| formula | space group | system | method | remark | calculated energy band gap [eV] | experiment |
|---|---|---|---|---|---|---|
| InGaAlAs₃ | Pm | 1 + 1 superlattice | DFT-PBEsol | - | 0.39 | - |
| YNbO₄ | I4̄m2 | - | HSE06@PBE | - | 3.75 | YNbO4 (C2/c): optical gap 4.4 eV (at an unstated temperature, from Tauc plots of transmittance, on a single crystal) |
| orthorhombic SiS₂ | - | - | DFT (LDA) | - | 2.36 | - |
| SnCl₄ | P2/c | - | GW (G0W0 from PBE) | - | 4.60 | - |
| ordered ZnS₀.₇₅Se₀.₂₅ | Cm | - | PBE0@PBE | - | 3.63 | - |
| In₂AlSb₃ | P3m1 | - | revPBE | doubtful: so small a gap may close between the k-points | 0.05 | - |
| ZrSSe | - | sheet | DFT-HSE06 | - | 1.32 | - |
| Ta2ZrNbSi3Ge | Pm | 2 + 2 superlattice | DFT-PBEsol | - | 0.00 | - |
| cubic SrTiO3 | Pm-3m | - | GW (G0W0 from PBE) | - | 3.42 | band gap 3.3 eV (cubic perovskite, indirect, approximate) |
| 2H-BaMnO3 | P63/mmc | - | DFT-HSE06 | not the ground state | 2.82 | - |
| InAlAsSb | Pmm2 | - | PBE0 | - | 1.58 | - |
| PbSnSTe | R3m | - | B3PW91 | - | 0.96 | - |
| SiGeN2O | Cm | 2 + 2 superlattice | PBEsol0 | - | 5.43 | - |
| WS₂ | - | sheet, two layers, parallel, S over W | PBEsol0 | - | 2.56 | - |
| ZrTiCr₂N₄ | P4/mmm | 1 + 1 superlattice | DFT-PBE | - | 0.00 | - |
| rock-salt MgS | Fm3̄m | - | GW (G0W0 from PBE) | - | 4.17 | - |